Calculated properties

cadmium mercury zinc sulfide CdHgZn5S7 [R3m] by hybrid DFT (HSE06) => E_form -0.8 eV/atom
silver zinc iodide AgZn2I5 [P1] by DFT-PBEsol (remark: without LO-TO splitting) => highest optical phonon frequency at Γ 209 cm⁻¹
platinum arsenide PtAs2 [Pa-3] by DFT-PBEsol => incompressibility 156 GPa [lab value: bulk modulus 220 GPa (high-pressure equation of state)]
silver hafnium chloride Ag2HfCl6 [P-31m] by DFT (LDA) (remark: doubtful) => conduction-band effective mass 1.28 m₀
VNb2CN2 [I4/mmm] by DFT-PBEsol => average DOS within approximately ±0.2 eV of the Fermi level 0.593 states/eV per atom, GH 162.8 GPa, aggregate Young's modulus Y (VRH) 403.6 GPa, single-crystal elastic constant C11 556.2 GPa, single-crystal elastic constant C12 287.9 GPa, single-crystal elastic constant C13 88.89 GPa
InTe [Pnnm] by DFT (LDA) => cell volume per atom 30 Å3/atom [lab value: InTe (Fm-3m): volume 29.22 Å³/atom (diffraction)]
Mn-Zn-Ga-Sn compound Mn6ZnGaSn4 [P6/mmm] by DFT-PBEsol => wavenumber of the lowest-lying optical phonon at the Brillouin zone centre (negative if imaginary) 66.00 cm⁻¹
L12 Fe3Ge by hybrid DFT (HSE06) => average DOS within approximately ±0.2 eV of the Fermi level 0.301 states/eV per atom, spin polarisation in the vicinity of the Fermi level -19.17 %, maximum site-projected spin moment 3.018 Bohr magnetons [lab value: ordered moment 2.2 μB (for Fe, by magnetisation measurements)]
cesium arsenide CsAs [Cmcm] by DFT (LDA) (remark: doubtful: the k-mesh, or the interpolation on it, may be too coarse) => average electron speed at the Fermi level 3.498 10⁵ m/s
magnesium cadmium zinc oxide MgCd2ZnO4 [Imma] by hybrid DFT (HSE06) => conduction-band effective mass 0.22 m₀
ZnSiAs2 [R3m] by DFT-PBEsol => cell volume per atom 22 Å3/atom
Pd-Cu-Al compound PdCuAl2 [P4/mmm] by DFT-PBEsol (remark: without LO-TO splitting) => highest optical phonon frequency at Γ 314 cm⁻¹
GaAsSiTe [P3m1] by HLE16 => calculated E_gap 0.6 eV
manganese vanadium selenide Mn3VSe8 [P-3m1] by rVV10 => cell volume per atom 21 Å3/atom
Nb2Ni [P63/mmc] by DFT (r2SCAN) => wavenumber of the lowest-lying optical phonon at the Brillouin zone centre (negative if imaginary) 51.37 cm⁻¹
strontium magnesium bromide SrMgBr2 [R-3m] by DFT (LDA) => wavenumber of the lowest-lying optical phonon at the Brillouin zone centre (negative if imaginary) -34.08 cm⁻¹